DFT (r2SCAN) predicts that Tl4CuOF4 (P4/nmm, No. 129) has a formation energy from the elements of -1.60 eV per atom. DFT (r2SCAN) predicts that HfZrCuP2 (P-3m1, No. 164) has a V/N of 16.2 Å³/atom. DFT (r2SCAN) gives Sr2MgH6 (P-3m1) a formation energy from the elements of -0.54 eV per atom. r2SCAN+U+rVV10 predicts that KMnO2 (C2/m, No. 12) has a largest atomic magnetic moment of 3.33 Bohr magnetons, a saturation magnetization of 0.00 T and an energy by which FM order is favored over the best competing order of -48.1 meV per magnetic atom. r2SCAN+rVV10 gives Mg7Fe4O8(OH)10 (Cm, No. 8) (remark: the magnetic order is undecided) a total magnetic moment per atom of 0.13 μ_B/atom. DFT (r2SCAN) predicts that Li2OsF5 (I422) has a formation energy from the elements of -2.37 eV per atom. DFT (r2SCAN) predicts that SrAuSn2 (Cmcm, No. 63) has a total magnetic moment per atom of 0.00 μ_B/atom. r2SCAN+U predicts that Li3Mg2Cr3O8 (F222, No. 22) has a total magnetic moment per atom of 0.00 μ_B/atom. hybrid DFT (HSE06) predicts that elpasolite Cs2KGaF6 has a V/N of 18.6 Å³/atom. DFT (r2SCAN) predicts that KBe4SbO7 (F-43m, No. 216) has a formation energy from the elements of -2.54 eV per atom. DFT (PBE) predicts that RbLiWO4 (P6_3, No. 173) has a V/N of 19.3 Å³/atom. Measurements on LiSiBO4 (I-4) find a volume of 9.29 Å³/atom (diffraction). DFT (r2SCAN) gives LiSiBO4 (C222_1, No. 20) a V/N of 9.4 Å³/atom. DFT (PBE) predicts that IrAl2 (Fm-3m, No. 225) has a density ρ of 7.99 g/cm³, an energy above the convex hull of competing phases of 96 meV per atom, an atomization energy per atom of 5.44 eV per atom and a Fermi-level density of states of 0.42 per eV per atom. r2SCAN+D4 predicts that LiYSe2 (R-3m, No. 166) has a V/N of 22.9 Å³/atom. DFT (r2SCAN) gives KCo2Te2 (I4/mmm) (remark: the magnetic order is undecided) a largest atomic magnetic moment of 2.08 Bohr magnetons, a saturation magnetization of 0.00 T, an abs(P(E_F)) of 0.0 % and an energy by which FM order is favored over the best competing order of -0.6 meV per magnetic atom. DFT (PBE) predicts that TlFe3Te3 (P63/m) has a density ρ of 7.59 g/cm³, an energy above the convex hull of competing phases of 32 meV per atom, an atomization energy per atom of 3.55 eV per atom and a Fermi-level density of states of 0.53 per eV per atom. DFT (r2SCAN) predicts that Li7Nb7O8S6 (P3, No. 143) has a V/N of 12.8 Å³/atom. Experiment gives ReP (phase not stated) a density of 12 g/cm³. DFT (r2SCAN) predicts that ReP (P213) has a density ρ of 12.71 g/cm³ and an atomization energy per atom of 5.78 eV per atom. DFT (r2SCAN) predicts that TiNiCuIn (F-43m, No. 216) has a density ρ of 8.23 g/cm³, an atomization energy per atom of 4.19 eV per atom and a Fermi-level density of states of 0.46 per eV per atom. r2SCAN with independent particles and HSE06's gap predicts that LiAlSeBr2 (Cc, No. 9) (gap: HSE06, wavelength: 589, thickness: 500) has an IPA optical dielectric constant of 3.56. DFT (r2SCAN) gives LaAl (Cmcm, No. 63) a V/N of 29.9 Å³/atom. DFT (PBE) predicts that LuNi2Si2 (I4/mmm, No. 139) has a computed band gap of 0.00 eV. DFT (r2SCAN) predicts that K3MnH5 (I4/mcm, No. 140) has a formation energy from the elements of -0.24 eV per atom. r2SCAN+U predicts that Li3NiCoMnO6 (C2, No. 5) has a spin polarisation of the current along its most favourable direction of 0.0 %, a largest altermagnetic splitting between spin-up and spin-down bands of 0.00 eV and an average altermagnetic spin splitting of 0.000 eV.